DFT results

Formula & Space group & System & Theory & Volume [Å³ per atom] & expt. \\
\hline
InSr$_2$Te$_4$Y & P2/m & - & PET-OMat-S (machine-learned potential) & 35.7 & - \\
SnZr$_2$ & P6$_3$/mmc & - & HSE06 & 21.9 & - \\
N$_2$STi$_2$ & Cmc2$_1$ & +2% uniaxial strain along [001] & PBEsol & 17.9 & - \\
Co$_6$IrTa & P4/mmm & - & SevenNet-0 (machine-learned potential) & 11.7 & - \\
Ca$_3$O$_6$W & Fm$\bar{3}$m & - & PET-MAD-S 1.6 (machine-learned potential) & 13.6 & Ca3O6W (P21/c): volume = 12.91 Å³/atom (diffraction) \\
CuHf$_6$Mo & Pmmm & - & PBEsol & 19.2 & - \\
MgCd2Zn3S6 & P3m1 & P3m1 order with 7% unlike pairs & r²SCAN & 21.9 & - \\
C$_4$H$_5$Cl$_3$O$_3$ & P$\bar{1}$ & at 6 GPa & r²SCAN+D3(BJ) & 9.8 & - \\
GaIn$_3$AlN$_5$ & R3m & -2.25% uniaxial strain along [11-20] & PBEsol & 13.5 & - \\
Cd2Hg3S5 & R3m & - & BEEF-vdW & 27.4 & - \\
Z phase (CrNNb) & - & +0.8% biaxial strain in the (100) plane & PET-OMat-S (machine-learned potential) & 11.5 & unstrained CrNNb (P4/nmm): volume = 11.36 Å³/atom (diffraction) \\
AgInSe$_2$ & P4$_2$/m & +0.5% uniaxial strain along [100] & HSE06 & 38.5 & unstrained AgInSe2 (I-42d): volume = 27.00 Å³/atom (diffraction) \\